First-principles data

DFT (LDA) gives trigonal VReS3Se (space group P3m1, trigonal) an electronic DOS in a window of about ±0.2 eV centered on the Fermi energy of 0.842 states/eV per atom. PBE0 predicts that 1T-HfSe2 has a theoretical min. direct gap of 2.987 eV. Measurements on it find a smallest direct gap of 2.02 eV (1T, reflectivity). DFT-HSE06 predicts that Pb4SnS5 (space group R-3m) (on the lattice of Pb4SnSe5) has a theoretical min. direct gap of 0.981 eV. HISS gives tetragonal ordered TaGe0.5Si1.5 (space group P4/nmm, tetragonal) (constrained to the W2GeSi3 lattice) a theoretical band gap of 0.00 eV. In experiments on unstrained TaGe0.5Si1.5 (alloy), the band gap is 0 eV (metallic, no gap). PBEsol+DMFT predicts that cubic Nb-Mn-Cd compound NbMn4Cd (space group F-43m, cubic) has a theoretical band gap of 0.00 eV. r2SCAN-L gives Sc2RhPt (space group P4/mmm) a formation energy of -1.12 eV/atom. GFN1-xTB (tight binding) gives tetragonal PtS (ε_biax = -4.5% in the (100) plane) (remark: without LO-TO splitting) an ω_max(Γ) of 405 cm^-1. DFT-PBEsol gives trigonal Ti-Rh-Al compound Ti2RhAl3 (space group P3m1, trigonal) a formation energy of -0.32 eV/atom. DFT-PBEsol predicts that monoclinic GdGeO (space group C2/m, monoclinic) (remark: doubtful) has a direction-averaged hole mass mh (harmonic mean) of 0.183 mₑ. rVV10 predicts that orthorhombic GaB2P3 (space group Imm2, orthorhombic) has an average volume per atom of 14.5 Å³/atom. WC predicts that NbAuLi (space group Cmme) (at 6 GPa) has an electronic DOS in a window of about ±0.2 eV centered on the Fermi energy of 0.504 states/eV per atom. OFR2 gives hexagonal hafnium sulfide HfS (space group P63/mmc, hexagonal) an average volume per atom of 16.6 Å³/atom.